DFT results

We ran TM on a neutral vacancy on the La sublattice (VLa) (14-fold site) in lanthanum iridium phosphide La$_{3}$Ir$_{4}$P$_{4}$ (space group Immm, orthorhombic) (33-atom supercell, referenced to the pure elements) (remark: doubtful: it includes the strain energy of another functional's geometry) and found that its formation energy is 5.4 eV.
We ran PBEsol on a (0001) thin film of Sc-Co-Au compound Sc$_{4}$Co$_{2}$Au (thickness ≈ 14 Å, indices referred to the ordered cell) and found that its work function is 2.8 eV.
When the yttrium aluminum sulfide Y$_{3}$Al$_{2}$S$_{6}$ (space group C2/m, monoclinic) is calculated with PET-MAD-S 1.6 (machine-learned potential), the bulk modulus is 65 GPa.
When Ag8SiGe3S12 (space group P1) is calculated with r2SCAN, the formation energy is -0.3 eV per atom.
We ran PBEsol on the (110) face of Pd-Zn compound Pd$_{5}$Zn$_{6}$ (space group C2/m, monoclinic) (10.5 Å thick film) and found that its density of states within about 0.2 eV of the Fermi level is 0.330 states/eV per atom.
We ran PBEsol on the (11$\bar{2}$0) face of palladium lead fluoride PdPbF$_{6}$ (space group R$\bar{3}$m, rhombohedral) (7.3 Å thick film) and found that its surface energy is 0.1 J/m².
When the (11$\bar{2}$0) face of hafnium tantalum niobium carbide HfTaNb$_{2}$C$_{4}$ (space group R3m, rhombohedral) (6.3 Å thick film) is calculated with PET-MAD-S 1.6 (machine-learned potential), the surface energy is 3.5 J/m².
We ran r2SCAN on the Ca-Hf-Ir compound CaHf$_{2}$Ir$_{2}$ (space group Fmmm, orthorhombic) and found that its lattice constant a is 6.271 Å, its lattice constant b is 6.274 Å, its lattice constant c is 11.12 Å, its density is 11.86 g/cm³, its mean distance to the nearest neighbour is 2.785 Å and its mean distance from Hf to its 4 nearest neighbours is 2.667 Å.
When the (110) surface of Mg3La4Y (space group P4/mmm) (5.4 Å film) is calculated with HSE06 (remark: doubtful), the density of states within about 0.2 eV of the Fermi level is 0.990 states/eV per atom.
We ran PET-OMAD-S (machine-learned potential) on ordered Ta$_{1.5}$Nb$_{0.5}$S$_{5}$ (space group P1, triclinic) and found that its bulk modulus is 44 GPa.
When Ni4Co2AuIn3 (space group Pm) is calculated with HSE06, the net magnetic moment is 0.6 μB per atom.
We ran PBEsol on the Ni-Co-Pt compound NiCo$_{2}$Pt (space group P3m1, trigonal) and found that its volume is 12 Å³ per atom.
When the Sc-Cu-Ag compound ScCu$_{2}$Ag$_{3}$ (space group Imm2, orthorhombic) is calculated with r2SCAN, the density is 8.450 g/cm³, the mean distance to the nearest neighbour is 2.674 Å, the lattice constant a is 5.003 Å, the lattice constant b is 5.398 Å, the lattice constant c is 7.215 Å and the mean distance from Cu to its 6 nearest neighbours is 2.551 Å.
We ran PBEsol on the (001) face of titanium molybdenum carbide Ti$_{2}$MoC$_{3}$ (space group Pnma, orthorhombic) (4.6 Å thick film) and found that its work function is 4.2 eV.
We ran rev-vdW-DF2 on substitutional Mg on the In site (MgIn) in Ba-In-Bi compound BaInBi$_{4}$ (space group F$\bar{4}$3m, cubic) (substituted fraction x = 1/4) (remark: doubtful) and found that its density of states within about 0.4 eV of the Fermi level is 0.581 states/eV per atom.
We ran HSE06 on a neutral Ni-on-In antisite (9-fold site) in La3NiIn5 (space group P31m) (27-atom cell) and found that its density of states within about 0.4 eV of the Fermi level is 0.415 states/eV per atom.
We ran HSE06 on cadmium oxide (space group I4/m, tetragonal) and found that its volume is 19 Å³ per atom. In experiments on CdO (Fm-3m), the volume is 12.94 Å³/atom (diffraction).
We ran PBEsol on the (001) face of Nb-W-Mo compound Nb$_{3}$WMo$_{2}$ (space group Imma, orthorhombic) (20.3 Å thick film) and found that its surface energy is 2.9 J/m².
We ran HSE06 on substitutional Cu on the Zn site (CuZn) (site 1 of 3) in cadmium mercury zinc sulfide Cd$_{2}$HgZn$_{3}$S$_{6}$ (space group P3m1, trigonal) (substituted fraction x = 1/12) and found that its calculated widest gap near the Fermi level is 1.770 eV and its calculated gap between filled and empty levels is 0.000 eV.
We ran PBEsol on the (100) surface of Ti8Si (space group I4/mmm) (4.3 Å film) and found that its work function is 3.5 eV.
We ran TASK on BaSrZrMnO6 (space group F-43m) (remark: not the ground state) and found that its calculated band gap is 1.8 eV.
When neutral antisite S on the Mo sublattice (S$_{\mathrm{Mo}}$) (site 1 of 2) in vanadium molybdenum niobium sulfide VMo$_{2}$NbS$_{8}$ (space group Cm, monoclinic) (24 atoms per supercell) is calculated with vdW-DF-C09, the density of states within about 0.4 eV of the Fermi level is 0.470 states/eV per atom.
When substitutional Sc on the Ta site (ScTa) (site 1 of 2) in Ta-Mo compound Ta$_{3}$Mo$_{13}$ (space group Amm2, orthorhombic) (substituted fraction x = 1/6) is calculated with PBEsol (remark: doubtful), the substitution energy is 0.8 eV.
We ran HSE06 on TiV14W12 (space group I4/mmm) and found that its density of states within about 0.4 eV of the Fermi level is 0.867 states/eV per atom.
We ran BEEF-vdW on Cu substituting for Ir in Sc4IrBi2 (space group C2/c) (1 in 4) (remark: doubtful: it includes the strain energy of another functional's geometry) and found that its substitution energy is 1.8 eV.
We ran WC on the (101) face of Ti-Rh-Pt compound Ti$_{3}$RhPt$_{2}$ (space group P4/mmm, tetragonal) (10.9 Å thick film) (remark: doubtful: it includes the strain energy of another functional's geometry) and found that its surface energy is 2.6 J/m².
We ran PET-MAD-S 1.6 (machine-learned potential) on a neutral vacancy on the Au sublattice (VAu) (next to 4 In and 4 Sn) in Au-In-Sn compound Au$_{3}$In$_{4}$Sn$_{2}$ (space group I$\bar{4}$m2, tetragonal) (45-atom supercell, referenced to the pure elements) and found that its formation energy is 0.9 eV.
When Sr4SnPbS6 (space group C2) is calculated with r2SCAN, the volume is 27 Å³ per atom.
When a neutral vacancy on the Sn sublattice (VSn) (site 1 of 6) in ordered Sn$_{0.6}$Ge$_{0.1}$Si$_{0.3}$ (space group R3m, rhombohedral) (30 atoms per supercell) is calculated with r2SCAN, the largest shift of a host atom is 2.495 Å.
When a neutral N vacancy (site 8 of 8) in In6GaAlN8 (space group Pm) (32-atom cell) is calculated with HSE06 (remark: doubtful: the moment doesn't fit the electron count, so bands are partly filled on this k-mesh), the calculated widest gap near the Fermi level is 1.390 eV, the calculated gap between filled and empty levels is 0.000 eV, the net spin moment of the cell is 0.750 μB and the largest spin moment on one atom is 0.096 μB.
We ran HSE06 on a free-standing 2D crystal of Sn$_{2}$InSbTe$_{5}$ (space group P2$_{1}$, monoclinic) (thickness of 2 layers) and found that its electron affinity is 3.5 eV.
We ran AM05 on neutral interstitial H (H$_{\mathrm{i}}$) in Cu-Zn-Ga compound Cu$_{6}$ZnGa (space group P$\bar{6}$m2, hexagonal) (24-atom supercell, referenced to the pure elements) (remark: doubtful: it includes the strain energy of another functional's geometry) and found that its formation energy is 0.8 eV.